BEEF-vdW gives intermetallic Ta2NbGa2 (100) (space group P4/mbm, no. 127) (slab thickness = 6.8 Å) (remark: doubtful: it includes the strain energy of another functional's geometry) a surface energy γ of 2.63 J m⁻².
r²SCAN+D3(BJ) gives ZnCN2 (110) (space group I-42d, no. 122) (slab thickness = 12.4 Å) an E_vac − E_CBM of 2.79 eV.
N12 predicts that the point defect Mo_Nb (site 3 of 3) in HfNb3CN2 (space group C2, no. 5) (1 of 15 replaced) (remark: doubtful: it includes the strain energy of another functional's geometry) has a ΔE_sub of 0.91 eV.
DFT (r2SCAN) gives the (110) face of baddeleyite (ZrO2) (slab thickness = 3.6 Å) a calculated energy band gap of 4.29 eV. In experiments on bulk ZrO2 (P21/c), the band gap is 5.5 eV.
DFT (LDA) gives Ti3Ni3GeSi2 (10-10) (space group P-62m, no. 189) (slab thickness = 21.0 Å) a work function φ of 3.69 eV.
hybrid DFT (HSE06) predicts that the neutral point defect Vac_Si (site 10 of 12) in Si6C (space group R3m, no. 160) (supercell size: 42 atoms) has a DOS within ~0.4 eV of E_F of 0.147 states/eV per atom.
BLYP gives Sr3GaSb3 (strontium gallium antimonide) (space group P2_1/c, no. 14) a calculated largest energy gap near the Fermi level of 0.405 eV and a calculated energy gap between occupied and unoccupied states of 0.405 eV.
vdW-DF-cx gives the neutral point defect Nb_Ag (site 2 of 3) in ordered Ag3Ta0.5Nb0.5S4 (space group P-4m2, no. 115) (vs. pure elements, 32 atoms/cell) (remark: doubtful: it includes the strain energy of another functional's geometry) an E_f of 0.23 eV.
hybrid DFT (HSE06) predicts that the point defect Gd_Ti in rhombohedral BaTiO3 (space group R3m, no. 160) (1 of 7 replaced) has a calculated largest energy gap near the Fermi level of 3.761 eV, a calculated energy gap between occupied and unoccupied states of 0.000 eV, a total spin moment m_s of the cell of 6 μ_B and a maximum site-projected spin moment of 6.831 μ_B. Measurements on undoped BaTiO3 (tetragonal, P4mm) find a band gap of 3.3 eV.
HSE06+D3(BJ) predicts that Al substituting for Ga (site 3 of 4) in Ga4SeS3 (space group P-6m2) (1 in 32) (remark: doubtful: it includes the strain energy of another functional's geometry) has a ΔE_sub of -0.47 eV.
rVV10 predicts that the (101) surface of TaSn2 (space group I4/mcm) (8.6 Å film) (remark: doubtful: it includes the strain energy of another functional's geometry) has a surface energy γ of 1.15 J m⁻².
r²SCAN+rVV10 gives intermetallic RuNi4Al5 (101) (space group P4/mmm, no. 123) (slab thickness = 11.4 Å) a DOS within ~0.2 eV of E_F of 0.549 states/eV per atom.
DFT (LDA) predicts that NbRhSb (niobium rhodium antimonide) (space group F-43m, no. 216) has a magnetic moment of 0.00 μB/atom.
hybrid DFT (HSE06) predicts that the point defect B_C (site 4 of 6) in Ta4NbV3C8 (tantalum niobium vanadium carbide) (space group Pmm2, no. 25) (1 of 16 replaced) has a DOS within ~0.4 eV of E_F of 0.280 states/eV per atom.
r²SCAN+SOC predicts that Y4ZnC2Bi (11-20) (space group P-6m2, no. 187) (slab thickness = 9.1 Å) has a calculated energy band gap of 0.00 eV.
DFT (PBEsol) predicts that W4CoCuAl10 (space group P4/mmm) has an elastic constant C13 of 86.32 GPa, an elastic constant C33 of 317.1 GPa, an elastic constant C44 of 111.3 GPa, a maximum site-projected spin moment of 1.228 μ_B and a VRH Poisson's ratio of 0.238.
DFT (r2SCAN) predicts that intermetallic Hf3CoGa3 (space group C2/m, no. 12) has a formation energy per atom of -0.52 eV atom⁻¹.
DFT (r2SCAN) gives SrLaGaO4 (strontium lanthanum gallium oxide) (space group I4mm, no. 107) a formation energy per atom of -2.99 eV atom⁻¹.
PET-MAD-S 1.6 (machine-learned potential) predicts that the (001) surface of ZrTa5Ru6 (space group P2/m) (20.4 Å film) has a surface energy γ of 2.48 J m⁻².
DFT (PBEsol) gives the neutral point defect Vac_Te in a sheet of AlGeTe3 (vs. pure elements, 40 atoms/cell) an E_f of 0.98 eV.
DFT (r2SCAN) predicts that Cu2CdSnSe2Te2 (space group Fmm2) has a V/N of 27.4 Å^3/atom.
DFT (PBEsol) predicts that Sc3Se2S (100) (space group Immm, no. 71) (slab thickness = 3.7 Å) has a DOS within ~0.2 eV of E_F of 0.720 states/eV per atom.
hybrid DFT (HSE06) predicts that ScGaAlN3 (scandium gallium aluminum nitride) (space group P6_3mc, no. 186) has a calculated largest energy gap near the Fermi level of 4.206 eV and a calculated energy gap between occupied and unoccupied states of 4.206 eV.
hybrid DFT (HSE06) predicts that rutile (TiO2) has a calculated energy band gap of 3.30 eV. Experimentally, TiO2 (P42/mnm) has a band gap of 3.02 eV (rutile, direct).